DFT results

- orthorhombic Ba$_2$Cu$_2$Mg (Immm): r2SCAN crystal density 4.77 g/cm^3, cohesive energy of the solid 2.69 eV atom⁻¹, electronic density of states at the Fermi level N(E$_F$) 0.51 per eV per atom
- orthorhombic NiO$_4$Se (Cmcm): r²SCAN+U+rVV10 elongation of the equilibrium morphology 1.01, degree of flatness of the equilibrium particle shape 1.33, surface area fraction of the dominant form on the equilibrium crystal shape 42 %, area-averaged γ of the equilibrium crystal shape (ECS) 0.85 J/m^2, E$_f$ of a 5 nm nanoparticle -0.892 eV atom⁻¹, particle sphericity from the Wulff construction 0.92
- orthorhombic Ba$_2$Bi$_3$Ca$_2$ (Fdd2): r²SCAN+rVV10 modulus of rigidity (G) 12 GPa, modulus of elasticity 32 GPa
- orthorhombic CuMg28AuAl2O32 (#65): r²SCANh calculated E$_g$ (with SOC) 1.74 eV, crystal density 4.17 g/cm^3, energy above the convex hull of competing phases 100 meV atom⁻¹
- cubic Ge$_{15}$O$_{48}$RuSr$_{16}$ (Fm-3m): r²SCANh crystal density 6.36 g/cm^3, energy above the convex hull of competing phases 79 meV atom⁻¹
- trigonal In$_2$Mg$_2$SSe$_4$ (P-3m1): HSE06+D3 volume per atom 23.8 Å³/atom
- Sc4ZrN5 (Immm), (010) surface: r2SCAN surface energy 1.44 J/m^2
- orthorhombic AlLa$_3$Se$_6$ (Cmc2$_1$), (0 2 1) face: r2SCAN surface energy 0.50 J/m^2
- monoclinic C$_5$Zr$_6$ (C2/m), dilute Cd solute: r2SCAN solution energy of Cd on the C site 4.07 eV, E$_{sol}$(Cd_C) at the solubility limit 4.37 eV, volume change per Cd atom substituting for C 17.5 Å³
- tetragonal B$_2$CaRu$_2$ (I4/mmm): r2SCAN volume per atom 15.5 Å³/atom
- orthorhombic BaGd$_2$Te$_4$ (Pnma): r2SCAN E$_f$ -1.82 eV atom⁻¹
- monoclinic IrTe$_{31}$Zr$_{32}$ (Cm): r2SCAN modulus of rigidity (G) 46 GPa, modulus of elasticity 118 GPa
- rhombohedral BiS$_3$Sc (R3c), (11-20) face: r2SCAN surface energy 0.61 J/m^2
- Ru3Si (P4/mmm), (110) surface: r2SCAN E$_{vac}$ − E$_F$ 4.93 eV
- tetragonal Ga$_4$GeSb$_2$Se (I-4), (1 0 0) face, slab: large: the study of adsorption in HSE06+D4 (starting from r²SCAN+rVV10's structures) CO adsorption energy (HSE06+D4) -0.48 eV
- tetragonal SiTa$_2$ (I4/mcm), (1 0 3) face: r2SCAN surface energy 2.88 J/m^2
- C40 CrSi$_2$ (P6$_2$22), (0001) face: r²SCAN+rVV10 depth of the conduction band minimum below the vacuum level in semilocal DFT 3.61 eV, ionisation potential from a semi-local functional 4.18 eV
- rhombohedral B$_{24}$MgTi$_{11}$ (R-3m): r2SCAN E$_f$ -1.02 eV atom⁻¹
- AlC$_2$Zr$_3$ MAX phase, pH: 0: a Pourbaix diagram (r²SCAN, with tabulated energies of ions and oxides) Gibbs free energy relative to the stable Pourbaix phases at 0 V and pH 0 3.16 eV atom⁻¹, fraction of non-O, non-H atoms dissolved or released as gas at pH 0 and 0 V 50 %, volume ratio of oxygen-containing solid products to the parent phase at pH 0 and 0 V 1.1
- orthorhombic SSi$_2$Th$_3$ (Immm), (0 1 0) face: r2SCAN E$_{vac}$ − E$_F$ 3.20 eV
- rhombohedral Ga$_3$NbZn$_3$ (R-3m): r2SCAN modulus of rigidity (G) 66 GPa, modulus of elasticity 163 GPa
- KNaBi2Ti4O12 (R3), (10-14) surface: r2SCAN (remark: perhaps lowered by a distortion) surface energy 0.78 J/m^2
- orthorhombic Ac$_3$P$_2$S (Immm), (0 1 0) face: r2SCAN surface energy 0.65 J/m^2
- orthorhombic AgInS$_4$Sn (Imma): DD-r²SCANH with spin-orbit coupling lowest direct band-to-band transition energy minus band gap in DD-r2SCANH 0.11 eV
- Gd7CoSc8O16 (R-3m): r2SCAN volume per atom 16.9 Å³/atom
- orthorhombic K$_2$SnTe$_3$ (Cmce): HSE06 calculated electronic band gap 1.63 eV
- Be15CdSn16P32 (P-4), (211) surface: r2SCAN (remark: may be polar) surface energy 1.03 J/m^2
- tetragonal BBaRu (P4/nmm): r2SCAN (remark: the magnetic order is undecided) magnetic moment per atom 0.24 μ_B/atom
- tetragonal GeIn$_2$S (I-42d): HSE06 calculated electronic band gap 0.68 eV
- tetragonal PbTe$_2$ (I4/mcm): r²SCAN+rVV10 modulus of rigidity (G) 18 GPa, modulus of elasticity 47 GPa
- orthorhombic Te$_2$Y$_7$ (Pnma), (1 0 0) face: r2SCAN (remark: on (100), next to Y) CH$_4$ dissociation barrier relative to the adsorbed molecule at the r2SCAN level 0.57 eV, activation barrier E$_a$ for dissociative adsorption of CH$_4$(g) calculated with the r2SCAN functional 0.438 eV, E$_{ads}$(dissociated CH$_4$, adjacent fragments, r2SCAN) -1.35 eV, r2SCAN transition-state energy for CH$_4$ dissociation 0.44 eV
- Ti4N (Cmmm): r2SCAN crystal density 4.68 g/cm^3, energy above the convex hull of competing phases 32 meV atom⁻¹, cohesive energy of the solid 5.54 eV atom⁻¹, electronic density of states at the Fermi level N(E$_F$) 0.51 per eV per atom